DFT results

Crystal  Symmetry  Case  experiment  Method  Remark  Result
SO$_{2}$  Aea2, no. 41  pressurized to 0.5 GPa  -  TM  -  electron band mass 2.73 m0
FePdCu$_{2}$  I-4m2, no. 119  -  -  EAM (force field)  -  elastic modulus C$_{44}$ 66.12 GPa; polycrystalline Poisson's ratio ν (Hill average) 0.383; polycrystalline longitudinal sound velocity 4.355 km s⁻¹; transverse wave speed c$_{T}$ in a polycrystalline solid 1.895 km s⁻¹; θ$_{D}$ from the mean sound velocity 272.9 K
EuLiP  P63/mmc  -  -  PBEsol  -  formation energy from the elements -1.06 eV atom⁻¹
BaSrTi$_{2}$O$_{6}$  P4mm, no. 99  +1.6% biaxial strain parallel to (001)  -  PBEsol  doubtful  shortest center-to-vertex distance in the Ti coordination polyhedron 1.875 Å; distance from Ti to its farthest first-shell neighbor 2.041 Å
FePd$_{2}$PtNi$_{4}$  Pmmm, no. 47  -  -  EAM (force field)  -  G$_{H}$ 53.82 GPa; aggregate Young's modulus Y (VRH) 146.2 GPa; polycrystalline Poisson's ratio ν (Hill average) 0.358; polycrystalline longitudinal sound velocity 4.568 km s⁻¹; transverse wave speed c$_{T}$ in a polycrystalline solid 2.148 km s⁻¹; θ$_{D}$ from the mean sound velocity 310.7 K
C$_{31}$H$_{19}$N$_{3}$  Cc, no. 9  -  -  LDA  -  direction-averaged hole mass m$_{h}$ (harmonic mean) 3.782 m0
TiPbSe  P4/nmm, no. 129  -  -  LDA  -  volume 20.5 A^3/atom
ScU$_{3}$Cu$_{8}$Si$_{8}$  I4mm, no. 107  +4.5% biaxial strain parallel to (001)  -  MACE-MPA-0 (machine-learned potential)  -  total energy per atom referenced to zero strain 22.87 meV per atom; average in-plane stress (tensile positive) 5.128 GPa
Na$_{2}$LaScTe$_{4}$  P2/m, no. 10  -  -  r2SCAN  doubtful  electron band mass 0.61 m0
PdAgZnTl  F-43m, no. 216  -  -  optB88-vdW  -  volume 18.6 A^3/atom
Pd5Au2Cu  I4/mmm  +2.25% uniaxial strain along [100]  -  PBEsol  -  theoretical VBM–CBM gap 0.00 eV
ordered Ga$_{0.5}$Al$_{0.5}$Se  P-6m2, no. 187  in the GaAlTe$_{2}$ lattice  -  HSE06+D3  -  theoretical VBM–CBM gap 0.91 eV
LiAuAl2Se4  I-42m  -  -  PET-MAD-S 1.6 (machine-learned potential)  -  volume 23.5 A^3/atom
C8H4N2  P21/c  at 1.5 GPa  -  HSE06+D3  -  theoretical VBM–CBM gap 4.06 eV
BaLa$_{2}$Pt  R-3m, no. 166  -  -  HSE06  -  bulk elastic modulus 16 GPa
Pt$_{2}$Ni$_{2}$GeSi  P4mm, no. 99  -  -  PBEsol  -  density of states N(E) averaged over approximately E$_{F}$ ± 0.2 eV 0.130 states/eV per atom; G$_{H}$ 61.22 GPa; aggregate Young's modulus Y (VRH) 168.1 GPa; elastic modulus C$_{11}$ 278.7 GPa; elastic modulus C$_{12}$ 192.4 GPa; elastic modulus C$_{13}$ 171.1 GPa
CuAl$_{3}$P$_{2}$Te$_{2}$  P-4m2, no. 115  -  -  PBEsol  without LO-TO splitting  highest-frequency Γ mode without LO–TO splitting 414 cm⁻¹
Rb$_{2}$Cu$_{2}$TiS$_{4}$  P4$_{2}$/mcm, no. 132  -  a = 5.605, c = 13.154 Å (153 K, diffraction)  r2SCAN  -  lattice constant a 5.593 Å; unit cell dimension c 13.29 Å; crystallographic density D$_{x}$ 3.789 g/cc; mean nearest-neighbor separation 2.558 Å; shortest center-to-vertex distance in the Ti coordination polyhedron 2.275 Å; distance from Ti to its farthest first-shell neighbor 2.275 Å
SbSiSe  P4/nmm, no. 129  -  -  rev-vdW-DF2  -  theoretical VBM–CBM gap 0.00 eV
CuSn$_{2}$Bi  P2$_{1}$/m, no. 11  -  -  r2SCAN  doubtful: it includes the strain energy of another functional's geometry  formation energy from the elements 0.22 eV atom⁻¹
Sr$_{2}$ScBiO$_{6}$  Fm-3m, no. 225  -  -  r2SCAN  -  theoretical minimum direct band gap 2.721 eV
Cr$_{2}$NiAu  P4/mmm, no. 123  -1.2% uniaxial deformation along [110]  -  PBEsol  -  density of states N(E) averaged over approximately E$_{F}$ ± 0.4 eV 1.046 states/eV per atom; largest local magnetic moment (spin contribution) 2.029 μ_B; total energy per atom referenced to zero strain 1.878 meV per atom; longitudinal stress in uniaxial tension (+) or compression (−) -3.858 GPa
U$_{2}$Ru$_{3}$Al  P6$_{3}$/mmc, no. 194  -  -  r2SCAN  -  density of states N(E) averaged over approximately E$_{F}$ ± 0.4 eV 1.494 states/eV per atom
Ba$_{2}$CaS$_{3}$  P-3m1, no. 164  -  -  HSE06  -  volume 29.4 A^3/atom
PdGeSe4  P2/m  +1% biaxial strain in the (100) plane  -  r²SCAN+D3(BJ)  -  distance from Ge to its farthest first-shell neighbor 2.566 Å; out-of-plane strain normal to (100) -1.350 %
C$_{6}$H$_{6}$BFO$_{2}$  P2$_{1}$/c, no. 14  +1% biaxial strain parallel to (010)  -  r2SCAN  doubtful  direction-averaged hole mass m$_{h}$ (harmonic mean) 3.835 m0
Cd$_{4}$S$_{2}$SeTe  P3m1, no. 156  -  -  Stillinger-Weber (force field)  -  G$_{H}$ 30.33 GPa; aggregate Young's modulus Y (VRH) 76.44 GPa; elastic modulus C$_{11}$ 92.91 GPa; elastic modulus C$_{12}$ 33.17 GPa; elastic modulus C$_{13}$ 30.75 GPa; elastic modulus C$_{33}$ 102.7 GPa
Sc$_{3}$In$_{3}$HfSe$_{8}$  R-3m, no. 166  -  -  PBEsol  -  elastic modulus C$_{44}$ 27.59 GPa; polycrystalline Poisson's ratio ν (Hill average) 0.211; polycrystalline longitudinal sound velocity 3.667 km s⁻¹; transverse wave speed c$_{T}$ in a polycrystalline solid 2.219 km s⁻¹; θ$_{D}$ from the mean sound velocity 249.0 K
Ti$_{3}$TaCu$_{3}$  R3m, no. 160  -  -  SevenNet-0 (machine-learned potential)  -  volume 15.4 A^3/atom
Y2Cr2C3  C2/m  -2% biaxial strain in the (001) plane  -  PBEsol  -  volume 12.8 A^3/atom
Ti$_{4}$RuZn  P4/mmm, no. 123  -  -  MACE-MPA-0 (machine-learned potential)  -  elastic modulus C$_{44}$ 77.78 GPa; polycrystalline Poisson's ratio ν (Hill average) 0.303; polycrystalline longitudinal sound velocity 5.976 km s⁻¹; transverse wave speed c$_{T}$ in a polycrystalline solid 3.176 km s⁻¹; θ$_{D}$ from the mean sound velocity 420.5 K
Pb$_{3}$HgTe$_{4}$  R-3m, no. 166  -  -  PET-MAD-S 1.6 (machine-learned potential)  without LO-TO splitting  highest-frequency Γ mode without LO–TO splitting 114 cm⁻¹